First-principles data

MACE-MPA-0 (machine-learned potential) gives CaPbSe2 in R-3m a cell volume per atom of 29 Å³/atom.
Measurements on unstrained NaNbO3 (Pbcm) find a volume of 11.88 Å³/atom (diffraction). SevenNet-0 (machine-learned potential) predicts that T1-phase NaNbO3 in Cmcm (-4.5% biaxial strain in the (001) plane) has a cell volume per atom of 12 Å³/atom.
MACE-MPA-0 (machine-learned potential) gives GaHgInSe4 in Aem2 (2 GPa) a cell volume per atom of 27 Å³/atom.
r²SCAN predicts that MoGa in Cmcm has a cell volume per atom of 15 Å³/atom.
MACE-MPA-0+D3(BJ) (machine-learned potential) gives Al2NP in R3m a cell volume per atom of 15 Å³/atom.
GGA-PBEsol predicts that F6KNa2V in Fm-3m has a cell volume per atom of 16 Å³/atom.
PET-MAD-S 1.6 (machine-learned potential) predicts that MoN2Ta in C2/m (uniaxial strain ∥ [010]: -0.8%) has a cell volume per atom of 10 Å³/atom.
As measured, CuAlSe2 (I-42d) has a volume of 21.54 Å³/atom (diffraction). GGA-PBE gives copper aluminum diselenide (CuAlSe2) in R-3m a cell volume per atom of 23 Å³/atom.
GGA-PBEsol predicts that AsNb6P5 in Imm2 (uniaxial strain ∥ [010]: +1.6%) has a cell volume per atom of 16 Å³/atom.
PET-MAD-S 1.6 (machine-learned potential) gives Pb5S2Te3 in I4/mmm a cell volume per atom of 32 Å³/atom.
In the lab, PbV3 (Pm-3n) shows a volume of 15.04 Å³/atom (diffraction). GGA-PBEsol predicts that A15 PbV3 in Pm-3n has a cell volume per atom of 15 Å³/atom.
As measured, Fe3Pt (Pm-3m) has a volume of 12.97 Å³/atom (diffraction). r²SCAN predicts that L12 Fe3Pt in Pm-3m has a cell volume per atom of 13 Å³/atom.
In experiments on ScAuSi (P-6m2), the volume is 17.42 Å³/atom (diffraction). LDA predicts that ScAuSi in P-6m2 has a cell volume per atom of 17 Å³/atom.
In experiments on unstrained GaN (P63mc), the volume is 11.52 Å³/atom (diffraction). GGA-PBEsol predicts that α-gallium nitride (uniaxial strain ∥ [0001]: +1%) has a cell volume per atom of 11 Å³/atom.
PET-OMat-S (machine-learned potential) predicts that MnRhTi2 in P4/mmm has a cell volume per atom of 14 Å³/atom.
PBE+U gives CoTaO4 in I41md a cell volume per atom of 11 Å³/atom.